compound & space group & theory & remark & result & expt. \\
\hline
In4SbP3 & P-43m & PBE & - & isotropic shear modulus μ (Hill approximation) 25.98 GPa; aggregate Young's modulus Y (VRH) 66.69 GPa; maximum zone-centre phonon frequency ω$_{max}$ of the modelled cell 282.2 cm-1; E$_{mix}$ (ref. InSb and InP, both F$\bar{4}$3m) 42.95 meV/atom; polycrystalline Poisson's ratio ν (Hill average) 0.283; empirically predicted hardness H$_V$ 3.923 GPa & - \\
SnPb$_2$Si$_3$Ge$_6$ & No. 157 & MACE-MPA-0+D3(BJ) (machine-learned potential) & - & isotropic shear modulus μ (Hill approximation) 26.34 GPa; aggregate Young's modulus Y (VRH) 68.78 GPa; c$_{11}$ 87.46 GPa; c$_{12}$ 41.28 GPa; c$_{13}$ 37.93 GPa; c$_{33}$ 126.6 GPa & - \\
NaLi$_3$Ta$_2$Nb$_2$O$_{12}$ & No. 8 & SevenNet-0+D3(BJ) (machine-learned potential) & - & isotropic shear modulus μ (Hill approximation) 15.68 GPa; aggregate Young's modulus Y (VRH) 43.66 GPa; maximum zone-centre phonon frequency ω$_{max}$ of the modelled cell 890.3 cm-1; E$_{mix}$ (ref. Li$_2$TaNbO$_6$ and Na$_2$TaNbO$_6$, both Amm2) 2.353 meV/atom; polycrystalline Poisson's ratio ν (Hill average) 0.392; aggregate compressional wave velocity V$_P$ 4.479 km s⁻¹ & - \\
beta-tin(IV) nitride & - & PET-MAD-S 1.6 (machine-learned potential) & - & isotropic shear modulus μ (Hill approximation) 33.76 GPa; aggregate Young's modulus Y (VRH) 92.27 GPa; c$_{11}$ 149.6 GPa; c$_{12}$ 104.6 GPa; c$_{13}$ 71.06 GPa; c$_{33}$ 256.9 GPa & Sn3N4 (γ, spinel, Fd-3m): shear modulus 64 GPa (nanoindentation) \\
GeSb$_2$STe$_3$ & No. 160 & LDA & - & isotropic shear modulus μ (Hill approximation) 28.84 GPa; aggregate Young's modulus Y (VRH) 71.70 GPa; c$_{11}$ 94.34 GPa; c$_{12}$ 26.65 GPa; c$_{13}$ 31.23 GPa; c$_{33}$ 59.68 GPa & - \\
GaAl$_2$InO$_6$ & No. 8 & MACE-MPA-0 (machine-learned potential) & - & isotropic shear modulus μ (Hill approximation) 53.99 GPa; aggregate Young's modulus Y (VRH) 144.4 GPa; maximum zone-centre phonon frequency ω$_{max}$ of the modelled cell 777.4 cm-1; E$_{mix}$ (ref. GaAl$_3$O$_6$ and GaIn$_3$O$_6$, both Cm) 83.77 meV/atom; polycrystalline Poisson's ratio ν (Hill average) 0.337; aggregate compressional wave velocity V$_P$ 6.588 km s⁻¹ & - \\
Na$_2$Ga$_2$SiGe$_3$O$_{12}$ & No. 1 & MACE-MPA-0 (machine-learned potential) & - & isotropic shear modulus μ (Hill approximation) 49.92 GPa; aggregate Young's modulus Y (VRH) 127.8 GPa; maximum zone-centre phonon frequency ω$_{max}$ of the modelled cell 942.9 cm-1; E$_{mix}$ (ref. NaGaSi$_2$O$_6$ and NaGaGe$_2$O$_6$, both C2/c) 2.635 meV/atom; polycrystalline Poisson's ratio ν (Hill average) 0.280; aggregate compressional wave velocity V$_P$ 6.081 km s⁻¹ & - \\
Hf2PtNiGe2 & R3m & SevenNet-0 (machine-learned potential) & - & isotropic shear modulus μ (Hill approximation) 30.35 GPa; aggregate Young's modulus Y (VRH) 84.91 GPa; c$_{11}$ 183.1 GPa; c$_{12}$ 120.1 GPa; c$_{13}$ 118.9 GPa; c$_{33}$ 177.7 GPa & - \\
tiemannite (mercuric selenide) & - & r²SCAN+D3(BJ)-ATM & doubtful & isotropic shear modulus μ (Hill approximation) 12.13 GPa; aggregate Young's modulus Y (VRH) 33.79 GPa; c$_{11}$ 60.07 GPa; c$_{12}$ 48.41 GPa; c$_{44}$ 19.73 GPa; polycrystalline Poisson's ratio ν (Hill average) 0.392 & shear modulus 14.8 GPa (isotropic average of measured elastic constants), C11 62.2 GPa (zinc blende, 292 K, ultrasound), C12 51.9 GPa, C44 22.01 GPa (300 K, 10 MHz ultrasonic pulse-echo), Poisson's ratio 0.361 (isotropic average of measured elastic constants) \\
ordered PdGe$_{0.5}$Si$_{0.5}$ & No. 31 & PET-OMat-S (machine-learned potential) & - & isotropic shear modulus μ (Hill approximation) 45.14 GPa; aggregate Young's modulus Y (VRH) 121.8 GPa & - \\
TiMoSi$_2$ & No. 31 & PET-OMat-S (machine-learned potential) & - & isotropic shear modulus μ (Hill approximation) 92.75 GPa; aggregate Young's modulus Y (VRH) 235.6 GPa; polycrystalline Poisson's ratio ν (Hill average) 0.270; aggregate compressional wave velocity V$_P$ 7.177 km s⁻¹; polycrystalline transverse sound velocity 4.027 km s⁻¹; θ$_D$^el 547.0 K & - \\
L12-ordered NiPd$_3$ & - & PET-OMat-S (machine-learned potential) & - & isotropic shear modulus μ (Hill approximation) 54.14 GPa; aggregate Young's modulus Y (VRH) 145.8 GPa; maximum zone-centre phonon frequency ω$_{max}$ of the modelled cell 221.9 cm-1; ΔH$_{mix}$ from the Fm$\bar{3}$m end members Ni and Pd 17.51 meV/atom; polycrystalline Poisson's ratio ν (Hill average) 0.347; aggregate compressional wave velocity V$_P$ 4.581 km s⁻¹ & - \\
cubic zinc sulphide & - & PBE & - & isotropic shear modulus μ (Hill approximation) 33.74 GPa; aggregate Young's modulus Y (VRH) 87.18 GPa; c$_{11}$ 98.37 GPa; c$_{12}$ 55.48 GPa; c$_{44}$ 45.73 GPa; polycrystalline Poisson's ratio ν (Hill average) 0.292 & shear modulus 32.3 GPa (sphalerite), Young's modulus 74 GPa (polycrystal, CVD, treated at high temperature and pressure), C11 106.7 GPa (zincblende), C12 65 GPa (cubic, single crystal), C44 44.3 GPa (zincblende, single crystal, 298 K), Poisson's ratio 0.29 (sphalerite, CVD material) \\
ordered NiGe$_{0.5}$Si$_{0.5}$ & No. 31 & SevenNet-0 (machine-learned potential) & - & isotropic shear modulus μ (Hill approximation) 31.22 GPa; aggregate Young's modulus Y (VRH) 87.53 GPa & - \\
Co$_2$PtNiSi$_4$ & No. 6 & PET-OMat-S (machine-learned potential) & - & isotropic shear modulus μ (Hill approximation) 78.37 GPa; aggregate Young's modulus Y (VRH) 205.3 GPa; polycrystalline Poisson's ratio ν (Hill average) 0.310 & - \\
Rb$_4$ClF$_3$ & No. 221 & PBEsol & - & isotropic shear modulus μ (Hill approximation) 11.70 GPa; aggregate Young's modulus Y (VRH) 29.93 GPa; maximum zone-centre phonon frequency ω$_{max}$ of the modelled cell 217.8 cm-1; E$_{mix}$ (ref. RbF and RbCl, both Fm$\bar{3}$m) 90.17 meV/atom; polycrystalline Poisson's ratio ν (Hill average) 0.279; aggregate compressional wave velocity V$_P$ 3.341 km s⁻¹ & - \\
Si$_3$As$_4$ & No. 215 & PET-OMAD-S (machine-learned potential) & - & isotropic shear modulus μ (Hill approximation) 41.25 GPa; aggregate Young's modulus Y (VRH) 101.1 GPa; c$_{11}$ 100.2 GPa; c$_{12}$ 42.06 GPa; c$_{44}$ 52.12 GPa; polycrystalline Poisson's ratio ν (Hill average) 0.226 & - \\
Al$_4$Ni$_3$Ag & No. 166 & SevenNet-0 (machine-learned potential) & - & isotropic shear modulus μ (Hill approximation) 37.41 GPa; aggregate Young's modulus Y (VRH) 102.6 GPa; c$_{11}$ 157.9 GPa; c$_{12}$ 103.0 GPa; c$_{13}$ 102.6 GPa; c$_{33}$ 308.8 GPa & - \\
Ta$_2$WMo$_2$ & No. 69 & EAM (force field) & - & isotropic shear modulus μ (Hill approximation) 103.1 GPa; aggregate Young's modulus Y (VRH) 271.1 GPa; polycrystalline Poisson's ratio ν (Hill average) 0.315; aggregate compressional wave velocity V$_P$ 5.061 km s⁻¹; polycrystalline transverse sound velocity 2.632 km s⁻¹; θ$_D$^el 344.8 K & - \\
Sr$_3$CaHg$_2$Sn$_2$ & No. 115 & BLYP & - & isotropic shear modulus μ (Hill approximation) 22.55 GPa; aggregate Young's modulus Y (VRH) 54.89 GPa; maximum zone-centre phonon frequency ω$_{max}$ of the modelled cell 140.6 cm-1; E$_{mix}$ (ref. Sr$_2$HgSn and Ca$_2$HgSn, both Fm$\bar{3}$m) 7.747 meV/atom; polycrystalline Poisson's ratio ν (Hill average) 0.217; aggregate compressional wave velocity V$_P$ 3.280 km s⁻¹ & - \\
Mn$_2$Fe$_5$Co & No. 12 & MEAM (force field) & - & isotropic shear modulus μ (Hill approximation) 75.20 GPa; aggregate Young's modulus Y (VRH) 197.6 GPa; maximum zone-centre phonon frequency ω$_{max}$ of the modelled cell 290.2 cm-1; E$_{mix}$ (ref. MnFe$_3$ and MnCo$_3$, both R$\bar{3}$m) -29.41 meV/atom; polycrystalline Poisson's ratio ν (Hill average) 0.314; aggregate compressional wave velocity V$_P$ 5.917 km s⁻¹ & - \\
Co$_2$AgCu$_2$ & No. 12 & MACE-MPA-0 (machine-learned potential) & - & isotropic shear modulus μ (Hill approximation) 33.23 GPa; aggregate Young's modulus Y (VRH) 91.74 GPa; polycrystalline Poisson's ratio ν (Hill average) 0.381; aggregate compressional wave velocity V$_P$ 4.354 km s⁻¹; polycrystalline transverse sound velocity 1.912 km s⁻¹; θ$_D$^el 274.1 K & - \\
CoAgAl2 & P4/mmm & PET-OMat-S (machine-learned potential) & - & isotropic shear modulus μ (Hill approximation) 50.62 GPa; aggregate Young's modulus Y (VRH) 132.5 GPa; c$_{11}$ 188.6 GPa; c$_{12}$ 92.40 GPa; c$_{13}$ 94.22 GPa; c$_{33}$ 123.9 GPa & - \\
ordered K$_2$Se$_{0.25}$S$_{0.75}$ & No. 221 & PET-OMat-S+D3(BJ) (machine-learned potential) & - & isotropic shear modulus μ (Hill approximation) 8.58 GPa; aggregate Young's modulus Y (VRH) 22.35 GPa; maximum zone-centre phonon frequency ω$_{max}$ of the modelled cell 180.2 cm-1; E$_{mix}$ (ref. K$_2$Se and K$_2$S, both Fm$\bar{3}$m) 2.182 meV/atom; polycrystalline Poisson's ratio ν (Hill average) 0.302; aggregate compressional wave velocity V$_P$ 3.897 km s⁻¹ & - \\